DFT results

compound & space group & system & expt. & theory & remark & ω$_{max}$(Γ) [cm^-1] \\
\hline
TiFe$_{4}$Au & F-43m, no. 216 & - & - & EAM (force field) & without LO-TO splitting & 427 \\
BaMg$_{2}$N$_{2}$ & P-3m1, no. 164 & at 3 GPa & - & PBEsol & without LO-TO splitting & 491 \\
GaAl$_{3}$AsSb$_{3}$ & R3m, no. 160 & - & - & r2SCAN & without LO-TO splitting & 357 \\
CdSiN2 & I-42d & - & - & PET-MAD-S 1.6 (machine-learned potential) & without LO-TO splitting & 914 \\
In$_{2}$AlGaTe$_{4}$ & P1, no. 1 & - & - & LDA & without LO-TO splitting & 313 \\
Mn2CoGa & F-43m & - & - & HSE06 & doubtful; without LO-TO splitting & 246 \\
In$_{2}$AlNP$_{2}$ & P3m1, no. 156 & - & - & HSE06 & without LO-TO splitting & 699 \\
CaMg$_{2}$Ag$_{2}$ & I4/mmm, no. 139 & +2% biaxial strain in the (100) plane, other dimensions held & - & r2SCAN & without LO-TO splitting & 264 \\
Y2ScAg & P4mm & - & - & PBEsol & without LO-TO splitting & 171 \\
LiAgGa$_{2}$Te$_{4}$ & I-4, no. 82 & +3.6% uniaxial strain along [110], other dimensions held & - & PET-OMat-S (machine-learned potential) & without LO-TO splitting & 277 \\
In$_{3}$Ga$_{5}$P$_{2}$As$_{6}$ & R3m, no. 160 & +1.2% shear strain between [1-100] and [0001] & - & PBEsol & without LO-TO splitting & 348 \\
NiGeF$_{6}$ & R-3, no. 148 & - & - & PBEsol & without LO-TO splitting & 619 \\
MoPt$_{2}$Cu & P4/mmm, no. 123 & - & - & EAM (force field) & without LO-TO splitting & 209 \\
InBr & Fm-3m, no. 225 & - & - & vdW-DF3-opt1 & without LO-TO splitting & 61 \\
BaAg$_{2}$Si$_{2}$ & I4/mmm, no. 139 & +2% biaxial strain in the (110) plane & - & LDA & without LO-TO splitting & 328 \\
CaY$_{2}$AlO & P4/mmm, no. 123 & - & - & HSE06 & without LO-TO splitting & 400 \\
RhGeO$_{4}$ & Cmmm, no. 65 & +2% uniaxial strain along [010], other dimensions held & - & PBEsol & without LO-TO splitting & 752 \\
NiAuSn & I4/mmm, no. 139 & -0.75% uniaxial strain along [100] & - & PBEsol & without LO-TO splitting & 205 \\
ZrAg$_{2}$ & I4/mmm, no. 139 & on the lattice of YAg2 & - & PBEsol & without LO-TO splitting & 153 \\
GeSi2 & I-4m2 & - & - & r2SCAN & without LO-TO splitting & 487 \\
wurtzite GaP & P6$_{3}$mc, no. 186 & - & GaP (zinc blende, F-43m): highest zone-centre phonon = 367.3 cm⁻¹ (300 K, Raman scattering) & BLYP & without LO-TO splitting & 337 \\
SnGeO2 & P4/nmm & +2% uniaxial strain along [100], other dimensions held & - & rVV10 & without LO-TO splitting & 495 \\
In5N2PAs2 & R3m & - & - & PET-OMAD-S (machine-learned potential) & without LO-TO splitting & 514 \\
SrTiSi$_{2}$O$_{7}$ & Cmcm, no. 63 & +1.5% uniaxial strain along [001] & - & r2SCAN & without LO-TO splitting & 1249 \\
RbNaCdF$_{6}$ & P312, no. 149 & - & - & PET-MAD-S 1.6 (machine-learned potential) & without LO-TO splitting & 456 \\
TiWPtAl$_{3}$ & Amm2, no. 38 & -3% uniaxial strain along [010], other dimensions held & - & PET-MAD-S 1.6 (machine-learned potential) & without LO-TO splitting & 399 \\
Ga4AsBi3 & I-42m & - & - & SevenNet-0 (machine-learned potential) & without LO-TO splitting & 187 \\
NiAs-type SnCu & - & +1.2% biaxial strain in the (10-10) plane & - & HSE03 & without LO-TO splitting & 210 \\
AgInGeSe$_{4}$ & I-4, no. 82 & +0.5% uniaxial strain along [001] & - & MACE-MPA-0 (machine-learned potential) & without LO-TO splitting & 233 \\
Ta4NiIr7 & C2/m & -1% biaxial strain in the (001) plane & - & r2SCAN & without LO-TO splitting & 215 \\
ordered Sn$_{0.5}$Ge$_{0.125}$Si$_{0.375}$ & R3m, no. 160 & +2.25% shear strain between [1-100] and [0001] & - & PBEsol & without LO-TO splitting & 432 \\
SiO$_{2}$ & C2, no. 5 & -0.8% biaxial strain in the (010) plane & unstrained SiO2 (P42/mnm): highest zone-centre phonon = 966.2 cm⁻¹ (Raman) & r2SCAN & without LO-TO splitting & 1222 \\